DFT results

HSE06@PBE predicts that the (11-20) surface of CuPt-ordered InAlP2 in R3m (6.1 Å film) has a theoretical E_g^dir of 1.306 eV. Experimentally, Al0.5In0.5P (alloy, F-43m) has a smallest direct gap of 2.69 eV (film, 5 K). DFT-PBE gives a film, in (10-10) orientation, of gallium monoarsenide (about 10 Å thick, with N for the outermost As) a theoretical E_g^dir of 0.232 eV. PBE+D3(BJ) predicts that the (1 1 0) facet of CaSrSbI in #123 (6.6 Å film) has a theoretical E_g^dir of 0.844 eV. PBEsol+D3(BJ) gives the (11-20) facet of ordered CaSe0.5Te0.5 in #166 (8.7 Å film) a theoretical E_g^dir of 1.941 eV.